Computed values

Calculations on trigonal MgBe7S5Se3 (space group P3m1) with PET-OMat-S+D3(BJ) (machine-learned potential) yield a formation energy from the elements of -1.01 eV/atom.
With HSE, we obtain for wolframite-type ScNbO4 (space group P2/c) (+2% uniaxial strain along [001]) an average volume per atom of 11.7 Å³/atom.
With r²SCAN, we obtain for orthorhombic LaZnAl (space group Imm2) (biaxially strained by +2% in the (001) plane) a maximum first-shell Zn–neighbour separation r_max of 2.968 Å and a (001) out-of-plane strain of -1.774 %.
With r²SCAN, we obtain for cubic HfNiCuIn (space group F-43m) a resistivity ρ at 300 K of 22.8 μΩ-cm.
With PBEsol+D3(BJ), we obtain for Al5PAsSb3 (space group Imm2) (remark: doubtful: it includes the strain energy of another functional's geometry) a formation energy from the elements of -0.15 eV/atom.
With r2SCAN+SOC, we obtain for hexagonal TiCu2Ga (space group P6_3/mmc) an average volume per atom of 13.8 Å³/atom.
Calculations on tetragonal LiBS2 (space group I-42d) with r²SCAN yield a static k value of 7.5.
With HSE, we obtain for orthorhombic CaCu2 (space group Imma) (remark: doubtful: it includes the strain energy of another functional's geometry) a formation energy from the elements of -0.09 eV/atom.
Calculations on rhombohedral Sc3In3HfSe8 (space group R-3m) with PET-OMAD-S+D3(BJ) (machine-learned potential) yield a modulus of rigidity (Hill average) of 29.79 GPa, a Young's modulus E in the Hill approximation of 72.05 GPa, a single-crystal elastic constant C11 of 84.95 GPa, a single-crystal elastic constant C12 of 18.38 GPa, a single-crystal elastic constant C13 of 22.64 GPa and a single-crystal elastic constant C33 of 74.88 GPa.
Calculations on monoclinic TaNb3As2P2 (space group Cm) (biaxially strained by -1.2% in the (001) plane) with r²SCAN yield a maximum first-shell Nb–neighbour separation r_max of 2.635 Å and a (001) out-of-plane strain of 1.055 %.
Calculations on β-SrCN2 (space group R-3m) with GGA-PBEsol yield an average volume per atom of 16.8 Å³/atom. As measured, it has a volume of 17.12 Å³/atom (293 K, diffraction).
With r²SCAN, we obtain for trigonal Ag2SnSTe2 (space group P3m1) an average volume per atom of 24.3 Å³/atom.
Calculations on monoclinic Ti2SiGe (space group Pm) with HSE yield a computed energy gap of 0.00 eV.
Calculations on half-Heusler LiInGe with LDA yield an average volume per atom of 19.9 Å³/atom.
Calculations on hexagonal Sc3Os3Ge2Si (space group P-62m) with r²SCAN yield a formation energy from the elements of -0.85 eV/atom.
With HSE, we obtain for NiAu7 (space group Fm-3m) (remark: without LO-TO splitting) a top zone-centre optical mode of 164 cm^-1.